Calculated properties

Zr₆CuIn (Pm3̄, no. 200) was studied in vdW-DF-cx, where its computed energy band gap equals 0.00 eV.

Ta₅Mo (P2/m, no. 10) was studied in r2SCAN+D3(BJ)-ATM+SOC, where its computed energy band gap equals 0.00 eV.

Within hybrid DFT (HSE06), beta-ZrSi (Cmcm, no. 63) (+2% isotropic strain within the (010) plane) is found to have a computed energy band gap of 0.00 eV. When unstrained ZrSi (B27, Pnma) is measured, the band gap is 0 eV (metallic, no gap).

wurtzite CdS (P6₃mc, no. 186) was studied in DFT (LDA), where its computed energy band gap equals 1.03 eV. In the lab, it shows a band gap of 2.42 eV.

NaIn₂GaI₄ (P2/m, no. 10) was studied in SCAN, where its computed energy band gap equals 1.64 eV.

SnSi₅C₆ (Pmm2, no. 25) was studied in DD-PBE0, where its computed energy band gap equals 1.64 eV.

SrAg₂Se₂ (I4/mmm, no. 139) was studied in MS0, where its computed energy band gap equals 0.81 eV.

Ga3Al2PAs4 (R3m) was studied in DFT (r2SCAN), where its computed energy band gap equals 1.53 eV.

YTi₂N₃ (I4/mmm, no. 139) (at 6 GPa) was studied in hybrid DFT (HSE06), where its computed energy band gap equals 0.00 eV.

CaNi3Zn2 (P6/mmm) was studied in hybrid DFT (HSE06), where its computed energy band gap equals 0.00 eV.

Within LDA (VWN), TaV₂Mo₅ (I4/mmm, no. 139) is found to have a computed energy band gap of 0.00 eV.

Within hybrid DFT (HSE06), Cd₃WN₄ (I4̄2m, no. 121) is found to have a computed energy band gap of 2.03 eV.

Pb₂TiF₈ (C2/m, no. 12) was studied in hybrid DFT (HSE06), where its computed energy band gap equals 4.42 eV.

Within SG4, CaSc₂ZrO₆ (R3, no. 146) is found to have a computed energy band gap of 4.33 eV.

MgHgIrCu₃ (R3m, no. 160) was studied in hybrid DFT (HSE06), where its computed energy band gap equals 0.00 eV.

Within HSE12s, La₃Rh₂In₃ (P6̄2m, no. 189) is found to have a computed energy band gap of 0.00 eV.

Within rVV10, ordered PbS₀.₅SeTe₀.₅ (P3m1, no. 156) is found to have a computed energy band gap of 0.00 eV.

Within CAM-B3LYP, ordered Ga₀.₅Al₀.₅Sb (R3m, no. 160) is found to have a computed energy band gap of 3.21 eV.

ordered Cu₂Sn₀.₅Si₀.₅S₃ (Cm, no. 8) (-3.6% isotropic strain within the (001) plane) was studied in GW (G0W0@PBEsol), where its computed energy band gap equals 0.84 eV. In the lab, unstrained Cu2Sn0.5Si0.5S3 (alloy, Cc) shows a band gap of 1.4 eV.

AgCu₂Sn₂ (P6̄m2, no. 187) was studied in r2SCAN+rVV10, where its computed energy band gap equals 0.00 eV.

Within hybrid DFT (HSE06), Pb₄CdTeSe₄ (I4/m, no. 87) is found to have a computed energy band gap of 0.89 eV.

SnS (P6₃mc, no. 186) (keeping the SnSe lattice) was studied in hybrid DFT (HSE06), where its computed energy band gap equals 0.87 eV. When unstrained SnS (Pnma) is measured, the band gap is 1.1 eV.

CaZr₂SeO₈ (Cmmm, no. 65) was studied in HISS, where its computed energy band gap equals 4.03 eV.

Within GW (G0W0@r2SCAN), Cd₃SbBr₂Cl (Pm, no. 6) is found to have a computed energy band gap of 1.75 eV.

Cd2Zn3Se5 (R3m) was studied in LMBJ, where its computed energy band gap equals 2.12 eV.

Na₃TaO₄ (C2/m, no. 12) was studied in hybrid DFT (HSE06), where its computed energy band gap equals 3.98 eV.

body-centered cubic Mo (+3% [001] uniaxial strain, lateral dimensions fixed) was studied in hybrid DFT (HSE06), where its computed energy band gap equals 0.00 eV. In experiments on unstrained Mo (Im-3m), the band gap is 0 eV (a metal, no gap).

Within hybrid DFT (HSE06), Al5PBi2Sb2 (R3m) (+1.6% biaxial strain in the (0001) plane) is found to have a computed energy band gap of 0.36 eV.

Within vdW-DF-cx, Ti₃RuPt₂Fe₃Al₃ (Imm2, no. 44) is found to have a computed energy band gap of 0.00 eV.

CaAsS₃ (R3̄, no. 148) was studied in r2SCAN+D3(BJ), where its computed energy band gap equals 2.39 eV.

Within hybrid DFT (HSE06), AgHg₂GaTe₄ (I4̄2m, no. 121) (+1.2% isotropic strain within the (001) plane) is found to have a computed energy band gap of 0.50 eV.

Mo₂ReS₅Te (Cm, no. 8) was studied in HSE06+D3(BJ), where its computed energy band gap equals 0.00 eV.